Computed values

WMoCrC<sub>3</sub> [P-6, hexagonal] | HISS | V/N: 9.4 A^3/atom
La<sub>2</sub>SnSi<sub>3</sub>Sb<sub>2</sub> [Fmmm, orthorhombic] | DFT-PBEsol | V/N: 23.0 A^3/atom
Ta<sub>3</sub>Cr<sub>2</sub>MoCo<sub>3</sub>Pt<sub>3</sub> [P-1, triclinic] | DFT-PBEsol | V/N: 13.7 A^3/atom
AgLiHgSiS<sub>4</sub> [I-4, tetragonal] | PBEsol+D3(BJ) | V/N: 20.4 A^3/atom
L10 AuCu [P4/mmm, tetragonal], +1% uniaxial strain along [110] | DFT-PBEsol | V/N: 14.2 A^3/atom [experimental value: unstrained AuCu (P4/mmm): volume 14.39 Å³/atom (diffraction)]
SnPbMg2SeTe3 [Pm] | SevenNet-l3i5 (machine-learned potential) | V/N: 33.8 A^3/atom
ZrNbGe<sub>2</sub>Sb<sub>2</sub> [P4mm, tetragonal], -1% biaxial strain in the (001) plane | DFT-HSE06 | V/N: 19.5 A^3/atom
LiZnPS4 [I-4] | DFT (LDA) | V/N: 19.9 A^3/atom [experimental value: volume 20.96 Å³/atom (diffraction)]